VPtTe4 (C2/m) | optB88-vdW (remark: doubtful: it includes the strain energy of another functional's geometry) | enthalpy of formation: -0.26 eV/atom
Ni (Fm-3m), spins ferromagnetic | PBEsol | maximum local spin moment: 0.653 Bohr magnetons [experiment: Ni (Fm-3m): ordered moment = 0.6 μB (for Ni, reduced to saturation at 0 K)]
SnBiGaTe4 (R3m), using the SnBiSbTe4 cell parameters | rev-vdW-DF2 | electronic DOS in a window of about ±0.2 eV centered on the Fermi energy: 0.364 states/eV per atom
LaTaO4 (P2/c), under uniaxial strain of +1% in the [001] direction, other dimensions fixed | PBEsol | harmonic average of the effective mass of holes over crystal directions: 1.871 m₀ | energy relative to the unstrained structure: 1.124 meV per atom | uniaxial normal stress (compression negative): 2.599 GPa
ferroelectric LiTaO3 (R3c), +2.4% biaxial strain in the (0001) plane, other dimensions held | PBEsol | energy relative to the unstrained structure: 9.794 meV per atom | average in-plane normal stress (+ tensile, − compressive): 5.801 GPa
trigonal Se (P3121), +3% biaxial strain in the (0001) plane | r2SCAN+D3(BJ) | lowest optical-branch frequency at the BZ center (negative for an imaginary mode): 97.43 cm^-1
zinc-blende ZnS (F-43m) | HSE06@PBE | calculated minimum direct band gap: 3.425 eV [experiment: band gap = 3.68 eV (cubic, 298 K)]
fluorite-type CoSi2, (001)-plane biaxial strain: +0.8% | r2SCAN (remark: without LO-TO splitting) | highest optical phonon frequency at Γ: 348 cm^-1
L12 Ag3Au (Pm-3m) | PET-OMAD-S (machine-learned potential) | longitudinal wave velocity of the polycrystalline aggregate: 3.705 km/s | isotropic aggregate VS: 1.790 km/s | θD from the mean sound velocity: 234.6 K
SnGeSi2O8 (Pm), (100)-plane biaxial strain: -0.75% | r2SCAN | largest Sn–ligand distance in the first coordination shell: 2.072 Å | strain perpendicular to the (100) plane: 0.766 %
BaSb2 (P6/mmm) | PET-MAD-S 1.6 (machine-learned potential) | lowest optical-branch frequency at the BZ center (negative for an imaginary mode): -32.37 cm^-1
AgRu3 (Pm-3m) | PET-OMat-S (machine-learned potential) | lowest optical-branch frequency at the BZ center (negative for an imaginary mode): 62.57 cm^-1